Formula & Space group & System & Functional & Calculated E_g [eV] & experimental value \\
\hline
WMo3 & Cmmm & (010) surface, 4.4 Å film & DFT-LDA & 0.0 & - \\
ordered GaSe0.5S0.5 & Pmn21, No. 31 & (110) face, film thickness 10.4 Å & PBEsol+D3(BJ) & 1.4 & - \\
AlBAs2 & R3m, No. 160 & (11-20) face, film thickness 16.4 Å & PW91 & 0.3 & - \\
zinc-blende ZnSe & F-43m & (110) surface, 8.0 Å film & HSE06@PBE & 2.9 & ZnSe (F-43m): band gap 2.7 eV (p-type) \\
HfWO4 & Cmmm & (010) surface, 6.9 Å film & DFT-LDA & 0.0 & - \\
rock-salt BaTe & - & (110) face, film thickness 14.7 Å & DFT (PBEsol) & 1.3 & - \\
Ti2GeO6 & C222 & - & GW (G₀W₀@PBE) & 6.1 & - \\
LaNiSi & I41md, No. 109 & (110) face, film thickness 7.3 Å & DFT (PBE) & 0.0 & bulk LaNiSi (I41md): band gap 0 eV (a metal, no gap) \\
Hf2SSe2Te & Pm, No. 6 & two-dimensional crystal, layer count 1 & PBE+D3(BJ) & 0.0 & - \\
SrHfO3 & Pnma & - & HSE06@PBE & 6.1 & SrHfO3 (Pnma): band gap 6.1 eV (film, spectroscopic ellipsometry) \\
Cu3Pt & Pm-3m & (111) surface, 10.6 Å film & DFT (PBE) & 0.0 & bulk Cu3Pt (ordered L1_2, Pm-3m): band gap 0 eV (metallic, no gap) \\
PbSn4Se5 & I4/mmm, No. 139 & (100) face, film thickness 4.2 Å & HSE03 & 1.6 & - \\
rock-salt NaF & - & - & rev-vdW-DF2 & 6.3 & band gap 11.5 eV \\
MoTe2 & - & two-dimensional crystal & DFT-LDA & 1.2 & - \\
BaMnAu2 & P4/mmm, No. 123 & (110) face, film thickness 7.3 Å & DFT (PBEsol) & 0.0 & - \\
RbYCdN2 & P222, No. 16 & - & DFT (PBEsol) & 0.3 & - \\
Ba2CaB2O6 & C2/m, No. 12 & (100) face, film thickness 8.4 Å & HSE06@PBE & 4.5 & - \\
Cd3InGaSnO8 & Cm, No. 8 & - & MS2 & 0.6 & - \\
MgZnSnO4 & Pmc21, No. 26 & - & HSEsol & 3.3 & - \\
trigonal Te & P3121 & (0001) surface, 13.9 Å film & HSE06 hybrid DFT & 0.0 & bulk Te (P3121): band gap 0.33 eV \\
InScO3 & R3c & (11-20) surface, 5.5 Å film & DFT-LDA & 1.9 & - \\
MoSeTe & P63mc, No. 186 & two-dimensional crystal, layer count 1 & HSEsol & 1.9 & - \\
YCu2 & Imma, No. 74 & (100) face, film thickness 4.2 Å & r2SCAN meta-GGA & 0.0 & bulk YCu2 (Imma): band gap 0 eV (a metal, no gap) \\
In4Se3S & Cm & - & TPSS & 0.7 & - \\